DFT results

Q: What does AM05 give for tetragonal LiAgIn₂S₄ (space group I4̄)?
A: The formation energy is -0.71 eV/atom.

Q: What does MACE-MPA-0 (machine-learned potential) give for orthorhombic W₃Al₅ (space group Pmmm)?
A: The formation energy is 0.01 eV/atom.

Q: What does DFT (PBEsol) give for tetragonal Ta₇Ir (space group I4/mmm)?
A: The formation energy is -0.22 eV/atom.

Task: estimate the PBEsol+D3 result for rhombohedral In₂GaAlSb₄ (space group R3m).
Answer: atomic volume 31.6 Å3/atom

Q: What does PET-OMAD-S (machine-learned potential) give for tetragonal AlZr₂Au₃ (space group P4/mmm)?
A: The formation energy is -0.53 eV/atom.

Q: What does HSE06 hybrid DFT give for stannite-type Cu₂ZnGeSe₄?
A: The computed direct band gap is 0.803 eV.
Experimentally, Cu2ZnGeSe4 (I-4) has a band gap of 1.38 eV (powder, diffuse reflectance).

Task: estimate the HSE06 hybrid DFT result for TiCu2Al3 (space group P4/mmm).
Answer: atomic volume 14.1 Å3/atom

Q: What does DFT (PBEsol) give for LiYRhAs (space group F-43m) (remark: without LO-TO splitting)?
A: The highest Γ-point phonon frequency is 345 1/cm.

Q: What does HISS give for InBiO4 (space group Cmmm) (+0.75% biaxial strain in the (001) plane)?
A: The atomic volume is 13.0 Å3/atom.

Q: What does GFN1-xTB (tight binding) give for rhombohedral Ga₃AlAs₃Sb (space group R3m)?
A: The atomic volume is 24.6 Å3/atom.

Q: What does TASK give for Au2Al2S2TeSe (space group P1)?
A: The electron band mass is 0.54 mₑ.

Task: estimate the DFT (PBEsol) result for hexagonal ScVB₄ (space group P6/mmm) (remark: without LO-TO splitting).
Answer: highest Γ-point phonon frequency 865 1/cm